Simulation summary

Calculations on GeI2Y2 (space group No. 166) with r²SCAN yield an electronic contribution to the dielectric constant from r2SCAN of 10.78.
With VASP (LAK), we obtain for AlAs/GaIn3As4 (cation first, ε = +0% in GaIn3As4) (remark: positive if it keeps its carrier in the second material) a valence-band offset ΔEv of 0.297 eV and a CBO of 0.650 eV.
Calculations on B2 PdSc with GGA-PBE yield a formation energy per atom of -0.90 eV per atom. Measurements on it find a formation enthalpy of -178.6 kJ/mol (powder, direct synthesis calorimetry).
With HSE, we obtain for fourfold-coordinated F next to Ti in Y2O3 at Δμ(O) = −4.5 eV (remark: Fermi level 2 eV below the conduction edge) a defect formation energy (DFE) of -1.71 eV.
Calculations on Ta (space group Im-3m) with r²SCAN yield a formation energy per atom of 0.00 eV per atom.
Calculations on La2Be2GeO7 (space group P-421m) with r²SCAN yield a computed band-gap energy of 4.91 eV.
Calculations on the (10-1) face of FeMnP4 (space group No. 10) with RPBE yield a H adsorption energy (RPBE) of -0.12 eV.
Calculations on AlLi (space group No. 221) with r2SCAN+rVV10 yield a total magnetic moment per atom of 0.00 Bohr magnetons per atom.
With our DFT code (PBEsol), we obtain for Si: the Si(001) surface with 4 Cl and 2 Si added, structure 27499b an energy change from the start of -0.81 eV.
Calculations on BaIn2SiTe6 (space group No. 97) with r2SCAN+rVV10 yield a formation energy per atom of -0.66 eV per atom.
Calculations on HfO2: monoclinic HfO2 with 1 Al and 1 H added, and 1 Hf and 2 O removed, structure b11b57 with r²SCAN yield an energy change from the start of -0.36 eV.
Calculations on GaAs:Cd (50% GaSb, [Cd] = 10^18.43 cm⁻³, growth temperature 500 °C, anion share 0.06) with VASP (PBEsol with hybrid band edges) yield a log10 of the p-type carrier density in 1/cm³ of 18.43, a log₁₀ of the concentration of compensating charges in cm⁻³ of 13.14, a common logarithm of the solubility per cubic centimeter of 17.91 and a supersaturation of the dopant of 0.167 eV.